Computed values

crystal	symmetry	case	observed	theory	remark	computed band gap [eV]
2H-TaSe2	P63/mmc	+1.12% shear strain between [1-100] and [0001]	unstrained TaSe2 (P63/mmc): band gap = 0 eV (a metal, no gap)	HSE06+D3(BJ)	-	0.00
BaNi3	R-3m	+1% uniaxial strain along [0001]	-	r2SCAN+rVV10	-	0.00
Sn2S2SeTe	P1	-	-	HSE06+D3(BJ)	-	0.43
CaZn4Se4Te	Imm2	+1.5% shear strain between [100] and [010]	-	TM	-	1.21
NbMoSeTe3	P3m1	-1.5% biaxial strain in the (0001) plane	-	rMGGAC	-	0.00
HfPd3Zn2	P4/mmm	-	-	HSE06	-	0.00
half-Heusler TiCoSb	-	-	-	GGA-PBEsol	-	1.11
SrMgSe2	R-3m	+1.5% biaxial strain in the (0001) plane, other dimensions held	-	r²SCAN	-	2.81
AgCd2Ga	R3m	on the lattice of AgZn2Ga	-	r2SCAN+SOC	-	0.00
K3AlP2	Ibam	+2.4% biaxial strain in the (001) plane	-	WC	-	0.70
AgBr3	R-3m	-	-	vdW-DF-cx	doubtful: it relaxed to a cell whose proportions differ from the given one's by over 8%	0.00
Mg3ZnS4	R-3m	-	-	HSE06	-	2.82
HfZrPd4	Cmmm	-	-	TM	-	0.00
ZnLaPtAu	R3m	-	-	GGA-PBEsol	-	0.00
InGa2P3	I-4m2	+1.2% biaxial strain in the (001) plane	-	r²SCAN	-	1.55
Hf3In	Fmmm	-	-	HSE06	-	0.00
SnHfSi2O8	Cmm2	-	-	HSE06	-	4.68
GaB3N3P	R3m	-	-	HSE06	-	0.83
ScInGa2N4	P2/m	+3% uniaxial strain along [001], other dimensions held	-	HSE06	-	1.76
VHfS3Se	P3m1	-	-	HSE06	doubtful	0.51
InAgZn	P-6m2	-	-	HSE06	-	0.00
TiVCSi	Pmm2	-	-	r²SCAN	-	0.00
MgSc4Zr	P4/mmm	-	-	PBEsol+SOC	-	0.00
Sc2InYN4	P2/m	-	-	HSE06	-	1.87